r²SCAN predicts that CdCo3Al2 (space group P4/mmm) has a phonon-limited resistivity at 300 K of 7.7 μΩ cm.
LDA gives SrHgF4 (space group P4/mmm, #123) a volume of 14.3 Å³ per atom.
r2SCAN+rVV10 gives Sn2BiNbO6 (space group R3, #146) a lowest optical phonon at the zone centre (negative if imaginary) of 47.08 cm⁻¹.
LDA predicts that Zn2HfSnO6 (space group P2_1/c, #14) (remark: doubtful: it includes the strain energy of another functional's geometry) has an energy of mixing from ZnHfO3 and ZnSnO3 in the Pnma structure of 0.092 meV/atom.
revTPSS gives TaIr2Cu (space group I4/mmm, #139) a density of states within about 0.2 eV of the Fermi level of 0.516 states/eV per atom and a mean Fermi velocity of 5.365 10⁵ m/s.
PBEsol gives Al2GeTe (space group I-42d, #122) (+2.25% shear deformation between [100] and [001]) an energy relative to the unstrained cell of 1.533 meV/atom and a shear stress of 0.822 GPa.
HSE06 gives ordered Rb0.5K2.5P (space group P3m1, #156) ((0001) biaxial strain, ε_∥ = +1.5%, ε_⊥ = 0) a lowest optical phonon at the zone centre (negative if imaginary) of 48.41 cm⁻¹.
MACE-MPA-0 (machine-learned potential) gives AuGaTe2 (space group I-42d, #122) (+1.2% strain applied along the [110] axis) a volume of 31.3 Å³ per atom.
r2SCAN+rVV10 predicts that ordered Sn0.25Ge0.75S0.75Te0.25 (space group Pm, #6) has a formation energy of -0.25 eV per atom.
optB86b-vdW predicts that γ-TaNO has a calculated band gap of 2.24 eV. In the lab, it shows an optical gap of 2.15 eV (roughly, at an unstated temperature).
PET-MAD-S 1.6 (machine-learned potential) predicts that ordered Sn0.25Si0.75 (space group P-6m2, #187) has a volume of 23.6 Å³ per atom.
PBEsol predicts that HfZrAu2 (space group P4mm) has a phonon-limited resistivity at 300 K of 15.1 μΩ cm.